First-principles data

Experiment gives Si (P63/mmc) a highest zone-centre phonon of 516 cm⁻¹ (4-layer polytype, powder, Raman at room temperature). EDIP (force field) gives hexagonal diamond Si in P63/mmc (remark: without LO-TO splitting) a maximum zone-center phonon frequency (no LO-TO splitting) of 624 1/cm.
GAM gives Bi$_{3}$SbS$_{4}$Te$_{2}$ in Cm, no. 8 a harmonic average of the effective mass of holes over crystal directions of 0.373 m₀.
HSE06 gives IrPt2Sn in P4/mmm a bulk elastic modulus of 252 GPa.
HSE06 gives AlRuAs in P4/nmm a DOS within ~0.2 eV of E$_{F}$ of 0.137 states/eV per atom, a G$_{Hill}$ of 81.99 GPa, a Hill Young's modulus E$_{H}$ of 208.8 GPa, an elastic tensor component C$_{11}$ of 253.0 GPa, an elastic tensor component C$_{12}$ of 120.2 GPa and an elastic tensor component C$_{13}$ of 75.56 GPa.
HSE06 gives Sc$_{4}$PSe$_{3}$ in Pm-3m, no. 221 (+2% biaxial strain in the (111) plane) (remark: doubtful) a DOS within ~0.2 eV of E$_{F}$ of 0.476 states/eV per atom.
r2SCAN gives Rh$_{2}$Ni$_{4}$AlGe$_{5}$ in I4/mmm, no. 139 a DOS within ~0.4 eV of E$_{F}$ of 0.522 states/eV per atom.
PBEsol gives InGaS$_{2}$ in P2$_{1}$/m, no. 11 (+2.4% biaxial strain in the (010) plane) a lowest zone-center optical phonon frequency (negative if imaginary) of 36.32 1/cm.
HSE12s predicts that Sc$_{2}$CoAg in P4/mmm, no. 123 has a transverse sound velocity v$_{t}$ of the polycrystalline aggregate of 2.877 km s⁻¹ and a Debye temperature from elastic constants of 358.1 K.
LDA+SOC gives Li$_{2}$TlPO$_{4}$ in I-42m, no. 121 (-1.5% uniaxial strain along [100]) a calculated minimum direct energy gap of 3.030 eV.
PET-MAD-S 1.6 (machine-learned potential) gives TiZr$_{2}$Ru in I4/mmm, no. 139 (remark: without LO-TO splitting) a maximum zone-center phonon frequency (no LO-TO splitting) of 240 1/cm.
PBEsol gives Na$_{2}$LiAs$_{9}$ in C2/m, no. 12 a D$_{calc}$ of 4.760 g/cm^3, a mean nearest-neighbor separation of 2.558 Å, a length of lattice vector a of 5.950 Å, a b-axis length of 17.07 Å, a lattice parameter c of 5.791 Å and a lattice angle β of the conventional cell of 120.4 °.
PBEsol predicts that Ag$_{3}$NbSeTe$_{3}$ in R3m, no. 160 has a bulk elastic modulus of 55 GPa.
HISS predicts that Ba$_{2}$ZnCuP$_{2}$ in P-6m2, no. 187 has a calculated energy band gap of 0.00 eV.
LDA gives CaHAs in Pnma, no. 62 a volume of 17.8 Å3/atom.
MS1 predicts that Li$_{2}$BaCaAs$_{2}$ in P-3m1, no. 164 has a volume of 23.8 Å3/atom.
r2SCAN gives Cs$_{2}$NbO$_{3}$F in I4mm, no. 107 an enthalpy of formation of -2.74 eV per atom.